Calculated properties

tetragonal Ir5Ta4P5 in I-4, P = 4 GPa by PBE0 -> calculated band-gap energy 2.35 eV
monoclinic In4Al2La3 in C2/m by HSEsol -> calculated band-gap energy 0.00 eV
Ni8Bi2P in Immm by HISS -> calculated band-gap energy 0.00 eV
rhombohedral In3Se in R-3m by LDA -> calculated band-gap energy 0.00 eV
rhombohedral Bi8Te3 in R-3m, biaxial ε∥ = -1.5%, (0001) plane by HSE06 -> calculated band-gap energy 0.00 eV
orthorhombic Ag2PdSe in Cmcm by HSE06 -> calculated band-gap energy 0.00 eV
Ni3GeS4 in Pc by r2SCAN -> calculated band-gap energy 0.00 eV
CsBe4Sb3 in P4/mmm by LDA -> calculated band-gap energy 0.00 eV
orthorhombic SnCd2PbSe4 in Pmm2 by PBEsol -> calculated band-gap energy 0.00 eV
stannite CdCu2GeTe4, under +1.5% shear between [110] and [001] by HSE06 -> calculated band-gap energy 0.72 eV
beta-manganese(II) pyrovanadate by PBEsol (remark: doubtful: it relaxed to a cell whose proportions differ from the given one's by over 8%) -> calculated band-gap energy 0.00 eV; vs lab value: band gap 1.75 eV (beta, monoclinic thortveitite-like, powder, UV-vis diffuse reflectance)
orthorhombic PdNiRb2Cs2Se4 in Pmm2 by HSE06 -> calculated band-gap energy 1.75 eV
monoclinic Au2Cs3I in C2/m, C2/m configuration by HSE06 -> calculated band-gap energy 3.44 eV
trigonal Zn4CdMgO6 in P3, biaxial ε∥ = +3%, (0001) plane by HSE06 -> calculated band-gap energy 2.55 eV
tetragonal CdKPS4 in I-4 by DD-RSH-CAM -> calculated band-gap energy 4.77 eV
trigonal Ge6SiC in P3m1 by mBEEF -> calculated band-gap energy 0.00 eV